Calculated properties

Formula & Space group & System & experiment & Method & Remark & Result \\
\hline
tetragonal FeCo4 & I4/mmm, no. 139 & (110)-oriented surface, slab thickness = 5.2 Å & - & DFT (PBEsol) & - & work function Φ 4.8 eV \\
L10 AuAg & P4/mmm, no. 123 & (110)-oriented surface, slab thickness = 8.2 Å & - & DFT (PBEsol) & doubtful: it includes the strain energy of another functional's geometry & surface energy per unit area 1.4 J m⁻² \\
hexagonal BN & P-6m2, no. 187 & neutral vacancy on the N sublattice (VN) (site 2 of 2), N-rich limit, 48-atom supercell & - & DFT-LDA & doubtful: it includes the strain energy of another functional's geometry & formation energy 8.5 eV \\
rock-salt AgCl & - & (001)-oriented surface, slab thickness = 11.1 Å & AgCl (Fm-3m): ionisation energy 6 eV (photoemission threshold) & r2SCAN meta-GGA & - & ionisation energy 5.8 eV \\
rhombohedral Lu3AlO6 & R-3, no. 148 & - & - & HSE06@PBE & - & calculated E_gap 6.4 eV \\
monoclinic Sn4Ge3 & C2/m, no. 12 & - & - & SCAN & doubtful: it includes the strain energy of another functional's geometry & E_form 0.3 eV atom⁻¹ \\
monoclinic Bi3SbS2Te4 & Cm, no. 8 & (010)-oriented surface, slab thickness = 8.4 Å & - & BLYP & doubtful: it includes the strain energy of another functional's geometry & surface energy per unit area 0.2 J m⁻² \\
rhombohedral Cr2Se3 & - & - & ordered moment 2.6 μB (for Cr, 6.5 K, quoted from the magnetic structure study of Adachi et al.) & DFT (PBE) & - & DOS within ~0.4 eV of EF 0.277 states/eV per atom; spin polarisation of the electronic states near the Fermi level 90.15 %; maximum site-projected spin moment 3.071 μB \\
monoclinic In3Ga2PAs4 & Cm, no. 8 & neutral vacancy on the In sublattice (VIn) (next to 3 As and 1 P), 30-site supercell & - & SCAN & - & maximum site-projected spin moment 0.142 μB \\
CuPt-ordered GaAs0.5Sb0.5 & R3m, no. 160 & (11-20)-oriented surface, slab thickness = 10.4 Å & - & revPBE & - & ionisation energy 4.5 eV \\
orthorhombic FeSb2 & Pnnm, no. 58 & (001)-oriented surface, slab thickness = 6.2 Å & - & MACE-MPA-0 (machine-learned potential) & - & surface energy per unit area 0.9 J m⁻² \\
monoclinic ordered W0.6Mo0.4 & C2/m, no. 12 & (100)-oriented surface, slab thickness = 19.2 Å & - & rev-vdW-DF2 & - & calculated E_gap 0.0 eV \\
monoclinic Sr4CuCoN4 & C2/m, no. 12 & (100)-oriented surface, slab thickness = 12.4 Å & - & DFT (PBEsol) & - & ionisation energy 2.0 eV \\
hexagonal Zr3C2N & P6322, no. 182 & (10-10)-oriented surface, slab thickness = 4.9 Å & - & DFT-LDA & - & work function Φ 3.5 eV \\
trigonal Au3Mg2 & P-3m1, no. 164 & - & - & PBE+D3(BJ) & - & DOS within ~0.2 eV of EF 0.340 states/eV per atom \\
HfO2 & - & film with its surfaces parallel to the (100) planes, with a thickness of about 9 Å & - & DFT-LDA & - & lattice parameter a 3.527 angstrom; b-axis length 5.075 angstrom; mean NN distance 2.040 angstrom; thickness t measured between outermost atomic centres 7.205 angstrom \\
monoclinic SnSi4C2Ge3 & Cm, no. 8 & substitutional Bi on the Ge site (BiGe) (site 3 of 3), 1 out of 9 & - & r2SCAN+D3(BJ)-ATM & doubtful: it includes the strain energy of another functional's geometry & substitution energy E_sub 1.8 eV \\
rhombohedral ordered Sc0.5In0.5N & R-3m, no. 166 & neutral In-on-Sc antisite defect (InSc), 28-atom supercell under +1.6% (0001) biaxial strain ({111} of the parent cubic lattice), pure-element chemical potentials & - & DFT (PBEsol) & - & formation energy 4.5 eV \\
rock-salt PbSe & Fm-3m, no. 225 & (110)-oriented surface, slab thickness = 11.0 Å & - & HSE06 hybrid DFT & - & ionisation energy 4.8 eV \\
orthorhombic Ti2ZrVGe2Si6 & C222, no. 21 & - & - & DFT (PBEsol) & - & mean Zr–neighbor distance (10 nearest neighbors) 2.753 angstrom \\
orthorhombic ordered Mg0.5Zn0.5O & Pmc21, no. 26 & - & Mg0.5Zn0.5O (alloy, P63mc): band gap 4.5 eV (film) & HSE06@PBE & - & calculated direct gap Eg,dir 3.889 eV \\
Y2O3 & R-3c & (0001) surface, 15.2 Å film & Y2O3 (cubic, Ia-3): mean surface energy 1.66 J/m² (surface enthalpy) & DFT (PBE) & - & surface energy per unit area 1.4 J m⁻² \\
hexagonal CdTe & - & (10-10)-oriented surface, slab thickness = 16.2 Å & - & MACE-MPA-0+D3(BJ) (machine-learned potential) & - & surface energy per unit area 0.3 J m⁻² \\
MnFeNi2 & Pmmm & (110) surface, 4.0 Å film & - & MEAM (force field) & not the ground state & surface energy per unit area 1.9 J m⁻² \\
Co3Al4 & Cm & - & - & EAM (force field) & - & lowest zone-center optical phonon frequency (negative if imaginary) 96.66 cm^-1 \\
monoclinic KTl2Li3I3Br3 & Cm, no. 8 & - & - & DFT (PBEsol) & - & hole effective mass (harmonic mean over directions) 0.841 m_e; Hill-averaged shear modulus GH 8.80 GPa; aggregate Young's modulus Y (VRH) 23.09 GPa; highest Γ-point phonon frequency of the simulation cell 228.5 cm^-1; energy of mixing ΔE_mix (reference states: TlLiIBr and KLiIBr, both in space group R3m) -1.106 meV per atom; Poisson's ratio (Voigt–Reuss–Hill average) 0.311 \\
1T'-MoTe2 & - & two-dimensional (2D) nanosheet, 1 monolayer & - & rev-vdW-DF2 & doubtful: it includes the strain energy of another functional's geometry & E_form -0.2 eV atom⁻¹ \\
MoSeTe & P-6m2 & As substituting for Se, under -0.75% of biaxial strain in the (0001) plane, 25% As & - & rev-vdW-DF2 & - & lattice parameter a 3.358 angstrom; c-axis length 13.46 angstrom; average nearest-neighbor distance at the 3-coordinate dopant site 2.565 angstrom; ΔV/V (per-atom volumes) -1.415 % \\
monoclinic MgMnS2 & Cm, no. 8 & (010)-oriented surface, slab thickness = 3.6 Å & - & DFT (PBE) & not the ground state & maximum site-projected spin moment 4.153 μB \\
orthorhombic ordered Hf0.5Zr0.5O2 & Pban, no. 50 & - & - & vdW-DF-cx & - & electron band mass 0.85 m_e \\
TiPdSi2 & P21/m & - & - & DFT (PBEsol) & - & average volume per atom 15 Å³ per atom \\
InGaP2 & P3m1 & (11-20) surface, 6.0 Å film & - & LAK & doubtful: it includes the strain energy of another functional's geometry & surface energy per unit area 0.7 J m⁻² \\